Crystal & Space group & System & Functional & Remark & Result & experiment \\
\hline
Al3 Ir1 Ni1 Pt1 & #99 & - & HISS+SOC & - & density of states within about 0.4 eV of the Fermi energy 0.206 states/eV per atom & - \\
Ag1 Cu1 In1 Sc1 & #216 & - & SevenNet-l3i5 (machine-learned potential) & - & minimum optical phonon frequency ω$_{min}$ at the Γ point (imaginary modes negative) 102.3 cm-1 & - \\
As2 Ga7 Sb5 & #160 & at 1 gigapascals & r²SCAN & - & minimum optical phonon frequency ω$_{min}$ at the Γ point (imaginary modes negative) 29.12 cm-1 & - \\
C1 O3 Rb1 & #167 & - & LDA & - & single-crystal elastic constant C44 9.40 GPa; Poisson's ratio (Voigt–Reuss–Hill average) 0.364; longitudinal wave velocity of the polycrystalline aggregate 2.994 km/s; aggregate shear-wave velocity V$_S$ 1.385 km/s; Debye temperature from elastic constants 176.3 K & - \\
ordered Hf$_3$Te$_{0.5}$Se$_{1.5}$ & #38 & biaxial ε$_∥$ = +1%, (001) plane & r2SCAN+rVV10 & - & density of states within about 0.2 eV of the Fermi energy 0.332 states/eV per atom; ΔE vs. the undeformed cell 3.439 meV/atom; mean biaxial stress (tension positive) 2.466 GPa & - \\
C1 Si7 & #160 & - & r²SCAN & - & V/N 18 Å³ per atom & - \\
LaNiO4 & P-1 & +2% uniaxial strain along [001] & GGA-PBEsol & - & net spin moment 0.2 μ_B/atom & - \\
AgTaCl6 & R-3 & at 1.5 GPa & HSE & - & cell length a 6.268 Å; lattice parameter c 17.30 Å; ρ 4.245 g/cm^3; average nearest-neighbor distance 2.397 Å; shortest Cl nearest-neighbour distance 2.348 Å; d$_{max}$ from Cl to its first coordination shell 2.348 Å & - \\
ThCr2Si2-type SrCo$_2$Si$_2$ & - & biaxial ε$_∥$ = +0.5%, (001) plane & r²SCAN & without LO-TO splitting & highest Γ-point phonon frequency 396 cm-1 & - \\
MgZn2O3 & I4/mmm & +1.5% biaxial strain in the (001) plane & LDA & - & calculated minimum vertical band gap 2.599 eV & MgZn2O3 (alloy, P63mc): band gap 3.99 eV (film, optical transmission) \\
Ca4Si2Se7S & Pm & - & PET-OMat-S (machine-learned potential) & - & enthalpy of formation -1.3 eV/atom & - \\
As2 Ba1 O8 Ti1 & #147 & - & GGA-PBEsol & without LO-TO splitting & highest Γ-point phonon frequency 915 cm-1 & - \\